DFT results

crystal, space group, case, functional, remark, result, experimental value
NbW, Pmm2, -, r2SCAN, -, calculated band gap 0.00 eV, -
Y2TiIn2, Immm, -, r2SCAN, -, cell volume per atom 26.2 Å³ per atom, -
HfAuCu4, F-43m, (001)-plane biaxial strain: -1%, r2SCAN, -, cell volume per atom 13.5 Å³ per atom, -
CaYRh2, Fm-3m, -, r2SCAN, -, bulk resistivity at room temperature 3.9 μΩ cm, -
MgZn2Ge3As6, C2, -, HSEsol, -, cell volume per atom 22.7 Å³ per atom, -
InGa2N3, Imm2, under 2.5 GPa, r2SCAN, -, calculated band gap 1.12 eV, -
Li6AsO5I, F-43m, -, r2SCAN+D3(BJ)-ATM, -, static ε_r 7.8, -
Y3PS2, P-3m1, -, r2SCAN, -, "electronic density of states near the Fermi level (within about 0.2 eV) 0.360 states/eV per atom; intraband plasma frequency ω_p (isotropic average) 5.676 eV; basal-plane Drude plasma energy ħω_p 5.736 eV; ħω_p,c 5.555 eV; orientationally averaged ρλ figure of merit 13.42 10⁻¹⁶ Ω m²; bulk resistivity × MFP, basal plane 13.01 10⁻¹⁶ Ω m²", -
CuC2N3, Cmcm, +1% biaxial strain in the (001) plane, rVV10, without LO-TO splitting, highest optical phonon frequency at Γ 2322 1/cm, "unstrained CuC2N3 (Cmcm): highest zone-centre phonon 2294 cm⁻¹ (powder, Raman and infrared spectroscopy)"
BaCaAu2Ag2, C2/m, -, r2SCAN, -, electronic density of states near the Fermi level (within about 0.4 eV) 0.342 states/eV per atom, -
LiGaS2, P-4m2, -, rSCAN, -, E_form -1.18 eV atom⁻¹, -
half-Heusler TiCoSb, -, (001)-plane biaxial strain: +1.5%, GW (G0W0 from PBE), -, calculated band gap 1.37 eV, -
AgPtNiZn, I-4m2, -, PBEsol, -, E_form -0.12 eV atom⁻¹, -
IrAsTe, Pmn21, -, LAK, -, calculated band gap 0.29 eV, -
InGaZnO4, R3m, (10-10)-plane biaxial strain: +0.5%, r2SCAN, -, unit cell dimension c 25.94 Å; volumetric mass density 6.322 g/cm^3; mean nearest-neighbour (NN) spacing 1.988 Å; shortest center-to-vertex distance in the In coordination polyhedron 2.188 Å; distance from indium to the furthest atom in its first coordination sphere 2.202 Å; ε_⊥ (normal to the (10-10) plane) -0.535 %, "InGaZnO4 (R-3m): density 6.1 g/cm³ (single crystal, epitaxial film, X-ray reflectivity)"
CuIn4AlS8, P-42m, -, HISS+SOC, without LO-TO splitting, highest optical phonon frequency at Γ 459 1/cm, -